Calculated properties

| crystal | space group | system | method | remark | computed energy band gap [eV] | experiment |
|---|---|---|---|---|---|---|
| Mn6ZnSn | Pm | under 8 GPa | HISS | - | 0.00 | - |
| beta-GaS | - | under 4 GPa | DD-PBE0 | - | 2.05 | GaS (beta polytype, hexagonal, P63/mmc) at ambient pressure: band gap 2.59 eV (77 K) |
| MgCd2Hg2Se5 | Imm2 | - | B3PW91 | - | 1.22 | - |
| NiPdCu4Zn6 | I4/mmm | - | HSE06 | - | 0.00 | - |
| Pt9AuSn2 | P4/mmm | (001) in-plane biaxial strain of +1% | HSEsol | - | 0.00 | - |
| Ta4CoCu3Al4 | Amm2 | at 5 GPa | PBEsol | - | 0.00 | - |
| ScNi2Pt2Au | Imm2 | - | r2SCAN+rVV10 | - | 0.00 | - |
| BiMoN3 | Ama2 | - | WC | - | 0.63 | - |
| C10H4Cl2N4Se4 | P2_1/c | - | r2SCAN+D3(BJ) | - | 1.36 | - |
| BaHf4O9 | Pmmn | - | GW (G₀W₀@PBE) | - | 5.83 | - |
| Zr3Pd3Al2Ga | Ama2 | - | r2SCAN | - | 0.00 | - |
| Nb5W4Co | P4/mmm | - | HSE06 | not the ground state; doubtful | 0.00 | - |
| NaLiBeGeSe4 | I-4 | +1% uniaxial strain along [001] | HSE06 | - | 3.12 | - |
| Ba5Mn5O13 | P4/m | in the Sr5Mn5O13 lattice | HSE06 | doubtful | 0.52 | - |
| NaAg2GaCl6 | R3 | in the NaAg2InCl6 lattice | HSE06 | - | 3.28 | - |
| C28H32CdO9 | C2 | - | rVV10 | - | 2.76 | - |
| Al2Te3 | I4_1md | - | evGW0@r2SCAN | - | 3.01 | Al2Te3 (phase not stated): band gap 2.5 eV |
| Ag8Ni | I4/mmm | (001) in-plane biaxial strain of -1.5% | r2SCAN | - | 0.00 | - |
| SeO2Cl2 | Fdd2 | - | DD-RSH-CAM | - | 6.18 | - |
| RhBiSe | P2_13 | under 3 GPa | B3PW91 | - | 1.40 | - |
| SiBiS | C2/m | in the GeBiS lattice | rev-vdW-DF2 | - | 0.00 | - |
| TiCo6Si5 | Cmmm | - | PBEsol+DMFT | - | 0.00 | - |
| TaW3S5Te3 | P3m1 | (0001) in-plane biaxial strain of -0.75% | rMS-RPBEl | - | 0.00 | - |
| MoGe2 | P6_222 | - | r2SCAN+D3(BJ)-ATM | doubtful: so small a gap may close between the k-points | 0.03 | MoGe2 (phase not stated): band gap 0 eV (metallic, no gap) |